With DFT (PBE), we obtain for orthorhombic Cd₂SnO₄ (Imma) (in the Zn₂SnO₄ lattice) a theoretical smallest direct gap of 0.744 eV. Calculations on tetragonal LiScNi₂O₄ (P4/mmm) with DFT (PBE) yield a density of 4.806 g/cm³, a mean distance to the nearest neighbour of 1.994 Å, a lattice constant a of 3.671 Å, a lattice constant c of 5.981 Å and a mean distance from the Ni site to its 4 nearest neighbours of 1.868 Å. With DFT (PBE), we obtain for cubic Mo₃Ni₂Si (Fd3̄m) a formation energy of -0.2 eV per atom. Calculations on SnBr2 (P-3m1) (on the lattice of NiBr2) with rev-vdW-DF2 yield a mean distance to the nearest neighbour of 2.824 Å and a mean distance from the Sn site to its 6 nearest neighbours of 2.824 Å. Calculations on tetragonal HfNi₂Si₂ (I4/mmm) (uniaxial strain ∥ [001]: +1%) with DFT (PBEsol) yield a theoretical band gap of 0.0 eV. Calculations on cubic CuRu (Pm3̄m) (in the TiRu lattice) with AM05 yield a net magnetic moment of 0.0 μB per atom. With HSE06 hybrid DFT, we obtain for orthorhombic CuBiOCl₂ (Cmcm) a theoretical smallest direct gap of 1.581 eV. Calculations on trigonal CdZnTe₂ (P3m1) (uniaxial strain ∥ [112̄0]: +1.5%) with DFT (PBEsol) yield an energy relative to the unstrained cell of 0.960 meV/atom and a uniaxial stress, positive in tension of 0.704 GPa. Calculations on TiPdNi2Si4 (Pm) (+5.4% shear strain between [001] and [010]) with DFT (PBE) yield a density of states within about 0.2 eV of the Fermi level of 0.562 states/eV per atom. Calculations on orthorhombic HfGeO₄ (Pmmn) with MACE-MPA-0 (machine-learned potential) (remark: doubtful: it relaxed to a cell whose proportions differ from the given one's by over 8%) yield a formation energy of -2.5 eV per atom. With r2SCAN meta-GGA, we obtain for CsRbH2 (P4/mmm) an elastic Debye temperature of 189.0 K. With vdW-DF-cx, we obtain for hexagonal Mn₄Sb₃As (P6̄m2) a density of states at the Fermi level of 0.657 states/eV per atom, a spin polarisation near the Fermi level of -8.47 % and a largest spin moment on one atom of 3.174 μB. With SevenNet-0 (machine-learned potential), we obtain for rhombohedral Co₈Ge₅Si₃ (R3) an elastic constant C44 of 55.66 GPa, a Poisson's ratio (Hill average) of 0.338, a longitudinal speed of sound in a polycrystal of 5.529 km/s, a transverse speed of sound in a polycrystal of 2.734 km/s and an elastic Debye temperature of 400.8 K. Calculations on hexagonal PdNiSi (P6̄2m) ((112̄0) plane strained biaxially by +2%) with r2SCAN meta-GGA yield a density of states within about 0.2 eV of the Fermi level of 0.246 states/eV per atom. Calculations on TiAl (P-6m2) (at 8 GPa) with DFT (PBEsol) yield a density of states within about 0.2 eV of the Fermi level of 1.166 states/eV per atom and a mean Fermi velocity of 3.089 10⁵ m/s. Calculations on VAlB4 (Pmmm) (on the lattice of TaAlB4) with DFT (PBE) (remark: without LO-TO splitting) yield a highest zone-center phonon frequency of 888 cm⁻¹. With HSE06@PBE, we obtain for orthorhombic Mg₂ZnHgSTe₃ (Pmm2) ((001) plane strained biaxially by +0.5%) a theoretical band gap of 1.3 eV. In experiments on BP (F-43m), the highest zone-centre phonon is 794 cm⁻¹ (zinc blende, 300 K, Raman scattering). Calculations on zinc-blende BP (F4̄3m) with revPBE (remark: without LO-TO splitting) yield a highest zone-center phonon frequency of 814 cm⁻¹. With r2SCAN meta-GGA, we obtain for monoclinic Hf₃Nb₂Cr₃N₈ (Pm) a net magnetic moment of 0.4 μB per atom. Calculations on hexagonal HfMn₂ (P6₃/mmc) ((112̄0) plane strained biaxially by +1%) with DFT-LDA yield a strain normal to the (11-20) plane of -1.310 %. Calculations on WMoP2I2 (P-6m2) with r2SCAN meta-GGA (remark: doubtful: it includes the strain energy of another functional's geometry) yield a formation energy of 0.2 eV per atom. Calculations on tetragonal Ti₂Ta₂NbCo₅ (P4/mmm) with DFT (PBEsol) yield a lattice constant a of 2.817 Å, a lattice constant c of 16.67 Å, a density of 10.61 g/cm³, a mean distance to the nearest neighbour of 2.560 Å and a shortest distance from Co to its first shell of neighbours of 2.470 Å. With PET-OMat-S (machine-learned potential), we obtain for HfZn (Pm-3m) a volume of 18 Å³ per atom. With DFT (PBEsol), we obtain for tetragonal WSiGe₂ (P4̄m2) a volume of 22 Å³ per atom.